Calculated properties

ordered Sn0.2Ge0.8Te (space group I4/mmm), under an applied pressure of 2 GPa / PBE / lattice constant a: 4.263 Å / cell parameter along the c axis: 30.09 Å / crystal density: 6.362 g cm⁻³ / avg. NN distance rNN: 2.953 Å / minimum first-shell distance around Te: 2.925 Å / maximum first-shell bond length around tellurium: 3.112 Å
Pb2SnTiO6 (space group P4mm), started as Cm / GW (G0W0@PBE) / computed smallest direct gap: 3.678 eV
Pd4Cu3Ag2Ni3 (space group P3m1) / PBEsol / crystal density: 10.56 g cm⁻³ / avg. NN distance rNN: 2.491 Å / lattice constant a: 4.193 Å / cell parameter along the c axis: 10.41 Å / mean distance between the Pd site and its first-shell neighbors: 2.738 Å
CuAgTi2 (space group P4mm), biaxially strained by -0.75% in the (001) plane / r2SCAN / volume per atom: 15.4 Å3/atom
Tl4V2O7 (thallium pyrovanadate) (space group P-3m1) / PBE+U / computed Eg sampled on the k-grid (possibly larger than the full-zone gap, set to 0 when less than 0.1 eV): 2.66 eV
TiS2 (space group P-3m1), on the lattice of TiSe2 / optB88-vdW (remark: without LO-TO splitting) / ω_max(Γ): 311 cm-1
MoCo3Si8 (space group Cmmm) / LDA / formation energy: -0.37 eV atom⁻¹
Hg3Te2S (space group P-3m1) / PBEsol / volume per atom: 24.9 Å3/atom
ordered W0.5Mo0.5O3 (space group P4cc), under an applied pressure of 5 GPa / PBEsol / relative volume change: -5.700 %
ZrCoP (space group F-43m) / HSE06 / computed electronic band gap: 1.97 eV
B3Al3N5P (space group P3m1) / PET-MAD-S 1.6 (machine-learned potential) / min. optical phonon freq. at Γ (imag. as negative): 52.45 cm-1
PbZrO3 (lead zirconium oxide) (space group Amm2), biaxially strained by -1.2% in the (001) plane / PBEsol / computed smallest direct gap: 2.859 eV
ordered Mg0.75Zn0.25O (space group P4/mmm), -3.6% strain along the [001] axis, no transverse cell relaxation / HSE06@PBE / computed electronic band gap: 4.73 eV
PbAl2SrO6 (space group P4/mmm), under an applied pressure of 16 GPa / RPBE+D3 / N(E) within ~0.2 eV of EF: 0.397 states/eV per atom
LuAg2MnO4 (space group C2/m) / PBE / average nearest-neighbor distance at the 6-coordinate Mn site: 2.066 Å
PbSiGe2 (space group P3m1), -0.8% uniaxial strain along [1-100] / PBEsol / lattice constant a: 4.140 Å / cell parameter along the c axis: 13.87 Å / crystal density: 6.102 g cm⁻³ / avg. NN distance rNN: 2.488 Å / minimum first-shell distance around Si: 2.353 Å / maximum first-shell bond length around silicon: 2.688 Å
ordered Zr0.5Ti0.5SeTe, two-dimensional (2D) nanosheet, biaxial strain ε∥ = +0.75% / HSE06 / computed electronic band gap: 0.00 eV
TiO2 (titania) (space group P3_121), biaxially strained by -1% in the (0001) plane / PBEsol / volume per atom: 19.6 Å3/atom; vs measured: unstrained TiO2 (P42/mnm): volume = 10.39 Å³/atom (300 K, diffraction)
ReVHf (space group Imma), [100] axis strained uniaxially by +2% / optB88-vdW / computed electronic band gap: 0.00 eV
Mn3Co3Sn2 (space group P-4m2), -2.4% biaxial strain in the (001) plane / RPBE / N(E) within ~0.2 eV of EF: 1.132 states/eV per atom / spin polarization P close to the Fermi level: -39.80 % / largest local spin magnetic moment μ_spin: 2.862 μ_B
InBr (indium monobromide) (space group Cmcm), under an applied pressure of 3 GPa / r2SCAN / computed electronic band gap: 0.65 eV; vs measured: InBr (Cmcm) at ambient pressure: band gap = 2.13 eV (single crystal, 2 K, wavelength-modulated absorption)
Ni5CoMn2 (space group Pmmm) / PET-OMat-S (machine-learned potential) / volume per atom: 11.2 Å3/atom
ordered InCl0.5I0.5 (space group P4/mmm) / MACE-MPA-0 (machine-learned potential) / volume per atom: 39.6 Å3/atom
Nb2GeO6 (space group P-3m1) / SevenNet-0 (machine-learned potential) (remark: without LO-TO splitting) / ω_max(Γ): 660 cm-1